{"formula": "MgZn2O3", "sg": "Imm2", "case": "+3% biaxial strain in the (001) plane", "xc": "WC", "calculated Eg^dir [eV]": 1.294, "observed": "MgZn2O3 (alloy, P63mc): band gap 3.99 eV (film, optical transmission)"}
{"formula": "monoclinic YGaAlN3", "sg": "P2_1", "case": "uniaxial strain ∥ [010]: +2.4%", "xc": "HSE06@PBE", "calculated Eg^dir [eV]": 4.177}
{"formula": "ferroelectric orthorhombic hafnium dioxide", "case": "-2% (001) biaxial strain", "xc": "PBE", "calculated Eg^dir [eV]": 4.475, "observed": "unstrained HfO2 (monoclinic, P21/c): smallest direct gap 5.61 eV (powder, 300 K, diffuse reflectance)"}
{"formula": "gallium monotelluride (GaTe)", "case": "nanosheet", "xc": "r2SCAN", "calculated Eg^dir [eV]": 2.225}